Simulation summary

When TiFeP (P-62m) is calculated with r2SCAN meta-GGA, the Curie Weiss temperature is 83 K.

We ran r2SCAN meta-GGA on RhRuO4 (Cmmm, #65) (remark: The state that began with all its spins parallel has lost its moments, and lies 13 meV per spin above this order in r2SCAN, which is far less than parallel spins do in the model. So its spins don't follow the model, and none of these values can be relied on) and found that its Curie Weiss temperature is -55 K.

We ran r2SCAN meta-GGA on TiCoPtZn (F-43m, #216) and found that its Curie Weiss temperature is 238 K.

When ZrMn4Al (F-43m, #216) is calculated with r2SCAN meta-GGA, the Curie Weiss temperature is -1560 K.

When Li4EuN2 (I41/amd, #141) is calculated with r²SCAN+U, the Curie Weiss temperature is 58 K.

We ran r²SCAN+U on KEuBr3 (Cmcm, #63) and found that its Curie Weiss temperature is 2.9 K.

We ran r2SCAN meta-GGA on TcOCl2 (C2/m, #12) and found that its Curie Weiss temperature is 6.6 K.

We ran r²SCAN+U on EuZrS3 (Pnma) and found that its Curie Weiss temperature is 8.0 K.

When BaEuAg2Te2F2 (P4mm) is calculated with r²SCAN+U, the Curie Weiss temperature is -3.6 K.

When FeAlW2O8 (P-1, #2) is calculated with r2SCAN meta-GGA, the Curie Weiss temperature is 24 K.

When HfAu2 (I4/mmm, #139) is calculated with r2SCAN meta-GGA, the Curie Weiss temperature is 34 K.

When BiMnSe2Br (C2/m, #12) is calculated with r2SCAN meta-GGA, the Curie Weiss temperature is -107 K.

We ran r2SCAN meta-GGA on Ti2VIr (P4/mmm) and found that its Curie Weiss temperature is 56 K.

We ran r2SCAN meta-GGA on Ti5RuPd4 (P4/mmm, #123) and found that its Curie Weiss temperature is 253 K.

When EuZnAsF (P4/nmm, #129) is calculated with r²SCAN+U, the Curie Weiss temperature is -1.9 K.

When Ti2FeRh2CuAl2 (P-4m2, #115) is calculated with r2SCAN meta-GGA, the Curie Weiss temperature is 151 K.

We ran r2SCAN meta-GGA on Hf2Mn3Ge (R-3m, #166) and found that its Curie Weiss temperature is -1200 K.

We ran r2SCAN meta-GGA on Sc2FeCuC (P4/mmm, #123) and found that its Curie Weiss temperature is 100 K and its magnon bandwidth is 413 meV.

We ran r²SCAN+U on Eu2PdH4 (Pnma, #62) and found that its Curie Weiss temperature is 25 K.

When CoCr2Se4 (C2/m, #12) is calculated with r2SCAN meta-GGA, the Curie Weiss temperature is -243 K.

We ran r²SCAN+U on EuNi2P2 (I4/mmm, #139) and found that its Curie Weiss temperature is -30 K. When it is measured, the Curie-Weiss temperature is -124 K.

When Ti3Ta (Pmm2, #25) is calculated with r2SCAN meta-GGA, the Curie Weiss temperature is -48 K.

We ran r2SCAN meta-GGA on V5CAs3 (P63/mcm, #193) and found that its Curie Weiss temperature is 171 K.

We ran r2SCAN meta-GGA on RbVSe2 (Fddd) (remark: With all its spins parallel, the crystal lies 49 meV per spin above this order in r2SCAN+rVV10, which is far more than in the model. So its spins don't follow the model, and none of these values can be relied on) and found that its Curie Weiss temperature is -0.64 K.

We ran r2SCAN meta-GGA on MoPt9Zn2 (P4/mmm, #123) and found that its Curie Weiss temperature is 102 K.

When V2WS6 (C2/m) is calculated with r2SCAN meta-GGA, the Curie Weiss temperature is 6.8 K and the slowest magnon speed is 10 km/s.

When CaFeNiGe2 (I-4m2, #119) is calculated with r2SCAN meta-GGA, the Curie Weiss temperature is -128 K.

We ran r²SCAN+rVV10 on TlAgTcBr6 (P312) and found that its Curie Weiss temperature is -75 K.

When CsEuBr3 (cesium europium bromide) (Pnma, #62) is calculated with r²SCAN+U, the Curie Weiss temperature is -6.0 K. Experiment gives it a Curie-Weiss temperature of -4.57 K (from the magnetic susceptibility, on a powder or polycrystal).

We ran r2SCAN meta-GGA on La6CoZnIn2 (R-3) and found that its Curie Weiss temperature is -81 K.

We ran r2SCAN meta-GGA on Ti2TaPt3 (Imma, #74) and found that its Curie Weiss temperature is 223 K.

We ran r2SCAN meta-GGA on Sr4Fe3RuO12 (P4/mmm, #123) and found that its Curie Weiss temperature is 164 K.